Simulation summary

Within HSE, a (11-20)-oriented SrAs surface in P-6m2, hexagonal (14.4 Å thick) is found to have a theoretical electronic band gap of 0.4 eV.

a (111)-oriented Ra₂Sn surface in Fm-3m, cubic (14.7 Å thick) was studied in HSEsol, where its electron affinity (EA) equals 2.0 eV.

Within GGA-PBEsol, CoNi in P-3m1 is found to have a DOS within ~0.2 eV of EF of 0.985 states/eV per atom, a mean Fermi speed of 3.076 10⁵ m/s, a spin polarization near EF of -67.54 % and a highest spin moment of any atom of 1.663 μ_B. As measured, CoNi (alloy, Fm-3m) has an ordered moment of 1.8 μB (for Co, neutron diffuse scattering).

Rb₂TeCl₄I₂ in I4/m, tetragonal was studied in TASK, where its theoretical electronic band gap equals 2.6 eV.

Within GGA-PBEsol, BaSrSn₂F₁₂ in R-3m, rhombohedral is found to have an absorption edge at α = 10 μm⁻¹ of 6.159 eV, a 589 nm reflectivity of 5.073 %, a 589 nm refractive index of 1.581, an extinction coefficient k at 589 nm of 0.000, a 193 nm refractive index of 1.889 and an extinction coefficient k at 193 nm of 0.237.

Within optPBE-vdW, TmHg in Pm-3m, cubic is found to have a DOS within ~0.2 eV of EF of 4.031 states/eV per atom, a mean Fermi speed of 0.956 10⁵ m/s, a spin polarization near EF of -86.18 % and a highest spin moment of any atom of 1.252 μ_B.

A neutral Hf-on-Co antisite in Hf5Co2Au in I4/mcm (32-atom cell, from the pure elements) was studied in GGA-PBEsol, where its formation energy equals 2.1 eV.

La₂Pt₃InGa₄ in C222, orthorhombic was studied in r²SCAN, where its unit cell dimension a equals 6.143 Å, its b-axis lattice constant equals 6.174 Å and its lattice parameter c equals 10.71 Å.

The (010) surface of Sc7Co2S2 in Imm2 (6.8 Å film) was studied in HSE, where its work function equals 3.8 eV.

Within optPBE-vdW, Cs₂ReFBr₅ in I4mm, tetragonal (remark: not the ground state) is found to have a total magnetic moment per atom of 0.3 μB/atom.

The (001) surface of WPd12 in Im-3 (3.7 Å film) was studied in r²SCAN, where its mean nearest-neighbor separation equals 2.570 Å, its vertical distance between the film's topmost and bottommost nuclei equals 2.680 Å and its shortest interatomic distance equals 2.550 Å.

Within vdW-DF2, Cr_{V} in SrV₂O₅ in Pmmn, orthorhombic (substitution level 1/8) (remark: doubtful) is found to have a theoretical largest energy gap near the Fermi level of 0.320 eV.

Within r²SCAN, neutral V_{Bi} (next to 8 Bi, 2 Ca and 2 La) in CaLaBi₆ in P4/mmm, tetragonal (32-site supercell, all Δμ = 0 relative to the elemental phases) (remark: doubtful) is found to have a formation energy of 0.2 eV.

Within r²SCAN, WPt₆Ag in P4/mmm, tetragonal is found to have a unit cell dimension a of 3.984 Å and a lattice parameter c of 7.778 Å.

The (110) surface of V5Cr4 in I4/mmm (18.4 Å film) was studied in r²SCAN, where its surface energy γ equals 3.0 J/m^2.

Within DFT-LDA, Zr₃AlO in Cmcm, orthorhombic is found to have a DOS within ~0.4 eV of EF of 0.644 states/eV per atom.

Within r²SCAN, WTiSn₂S₈ in C2/m, monoclinic is found to have a unit cell dimension a of 12.50 Å, a b-axis lattice constant of 7.462 Å and a lattice parameter c of 6.915 Å.

Within PBEsol+D3, Cu substituting for Zn in K2ZnBr4 in P21/m (12.5% Cu) is found to have a net spin magnetization integrated over the cell of 1 μ_B and a highest spin moment of any atom of 0.426 μ_B.

Within GGA-PBEsol, Zr2TiSn in P4/mmm is found to have a DOS within ~0.4 eV of EF of 1.229 states/eV per atom.

CsAlCl₄ in Pnma, orthorhombic was studied in HSE, where its V/N equals 35 Å^3/atom. In experiments on it, the volume is 32.35 Å³/atom (diffraction).

Within r²SCAN, Hf₅Si₃ in P6₃/mcm, hexagonal is found to have a DOS within ~0.4 eV of EF of 0.448 states/eV per atom.

Pt_{Rh} in U₂Rh₂In in P4/mbm, tetragonal (with 8.33% platinum) was studied in GGA-PBEsol, where its DOS within ~0.4 eV of EF equals 2.258 states/eV per atom, its spin polarization near EF equals 50.15 %, its net spin magnetization integrated over the cell equals 16.21 μ_B and its highest spin moment of any atom equals 1.286 μ_B.

a (001)-oriented CoNi₂ surface in I4₁/amd, tetragonal (20.7 Å thick) was studied in BEEF-vdW, where its DOS within ~0.2 eV of EF equals 1.307 states/eV per atom, its spin polarization near EF equals -79.26 % and its highest spin moment of any atom equals 1.965 μ_B.

Within r2SCAN+D3(BJ), a vanadium substitutional on Ta (site 2 of 2) in 4Hb-TaSe₂ in P6₃/mmc, hexagonal (with 6.25% vanadium) is found to have a unit cell dimension a of 3.464 Å, a lattice parameter c of 25.25 Å, an average bond length at the dopant site (6 nearest neighbors) of 2.565 Å and a ΔV_atom/V_atom of -0.033 %.

Neutral V_{Au} (site 3 of 3) in NiAu₅Cu₆ in Cmmm, orthorhombic (36-site supercell, all Δμ = 0 relative to the elemental phases) was studied in r²SCAN, where its formation energy equals 1.0 eV.

Within r²SCAN, Cu₂SnS₃ in Cm, monoclinic is found to have a unit cell dimension a of 6.633 Å, a b-axis lattice constant of 11.49 Å, a lattice parameter c of 3.876 Å, a density of 4.739 g/cc, a mean nearest-neighbor separation of 2.317 Å and an avg. distance from Sn to its 4 NNs of 2.461 Å. Measurements on Cu2SnS3 (ZnS type, F-43m) find a density of 4.74 g/cm³ (directly measured, not X-ray).

TiMn₂Co₆As₆ in R-3, rhombohedral was studied in GGA-PBEsol, where its DOS within ~0.4 eV of EF equals 0.815 states/eV per atom, its spin polarization near EF equals 1.91 %, its highest spin moment of any atom equals 2.938 μ_B and its energy of mixing ΔE_mix (reference states: TiCo₂As₂ and MnCo₂As₂, both in space group P-3m1) equals 11.30 meV/atom.

The (001) surface of rock-salt CrN in Fm-3m (18.2 Å film) was studied in PET-OMat-S (machine-learned potential) (remark: not the ground state), where its surface energy γ equals 0.8 J/m^2.

Within r2SCAN+SOC, Pb substituting for Ag (site 2 of 4) in AgAl in Fmm2 (1 in 12) is found to have a substitution energy of 1.3 eV.

Ag₄Te₁₁SI₄ in P1, triclinic (closely spaced dopants) was studied in r²SCAN (remark: doubtful: the reference from which the result counts may be unsound), where its pair interaction energy (negative = attractive) equals -0.028 eV.

Within rVV10, a sheet of CaO₄Cl₂ in Ccce, orthorhombic (layer count 1) is found to have an electron band mass of 0.90 mₑ.

Within HSE, a neutral Cu-on-Ir antisite (site 2 of 3) in La4Ir3Cu in Pmm2 (32-atom cell) is found to have a DOS within ~0.4 eV of EF of 0.528 states/eV per atom.